Compound, Space group, System, Theory, Heat of formation [eV/atom], experiment
Zr5TiN6, "C2/m, #12", -, r²SCAN, -1.91, -
alpha-CuMoO4, -, -, r²SCAN+U, -1.55, -
TeSe2, P2/c, -, r²SCAN, 0.01, -
Mg2Nb11Sb3, "Pmm2, #25", -, r²SCAN+rVV10, -0.13, -
Sr2MgSnO6, "Fm-3m, #225", -, r²SCAN, -2.27, -
ScZr2C3, "Immm, #71", -, r²SCAN, -0.79, -
Al4SiTe4, "I-4, #82", -, HSEsol, -0.43, -
CH, "C2/c, #15", non-spin-polarized, r²SCAN+rVV10, 0.03, -
Li2YScGe2, "P-4m2, #115", -, r²SCAN, -0.48, -
anti-ThCr2Si2-type La2BiO2, -, -, r²SCAN+rVV10, -2.96, -
Mn3Al2Si4, C2, -, r²SCAN, -0.22, -
Zn4BeO5, Imm2, -, r²SCAN, -1.85, -
PON, "P41, #76", -, r²SCAN, -1.26, "PON (alloy, I-42d): formation enthalpy -371.7 kJ/mol, or -1.284 eV/atom (298 K, high-temperature solution calorimetry in sodium molybdate melt)"
Tl3Ta2O6, "P63/mcm, #193", -, r²SCAN+rVV10, -2.15, -
Mg2Cu3Ga, "R-3m, #166", -, r²SCAN, -0.23, -
Nb2ON2F, "Cmmm, #65", -, PBEsol, -1.90, -
Be2SiO4, I-42d, -, HSEsol, -2.91, "Be2SiO4 (phenakite, R-3): formation enthalpy -2143.1 kJ/mol, or -3.1731 eV/atom (298 K)"
Tl4MgNb2O8, "C2/m, #12", -, HSE06, -1.92, -
NaLi2Ga, "Fm-3m, #225", -, r²SCAN, -0.10, -
RbNaAl2Te4, P4/nbm, -, r²SCAN+rVV10, -0.87, -
Bi3S4Br, "C2/m, #12", -, r²SCAN, -0.46, -
CsAgIn2Te4, "P3121, #152", -, r²SCAN+rVV10, -0.55, -
Sn2OF5, "C2, #5", -, r²SCAN, -2.33, -
CsRbBi2, "P212121, #19", -, r²SCAN, -0.51, -
ScRuNOF6, "Imm2, #44", -, optB86b-vdW, -2.41, -
BiSbO3, "Pnma, #62", -, r²SCAN+D4, -1.39, -
Pb3(AsO4)2, "C2/c, #15", non-spin-polarized, r²SCAN, -1.45, Pb3(AsO4)2 (P21/c): formation enthalpy -1780.2 kJ/mol (298 K)
CaHf5TiTaCo7Sb7As, "R3m, #160", -, PBEsol, -0.72, -
CuTa3O8, "P-1, #2", -, r²SCAN, -2.74, -
Ba10Au5Al, Fmm2, -, r²SCAN, -0.50, -
Ag2Au3, "P4/m, #83", -, r²SCAN, -0.07, -
RhCdBi, "F-43m, #216", -, r²SCAN+rVV10, -0.13, -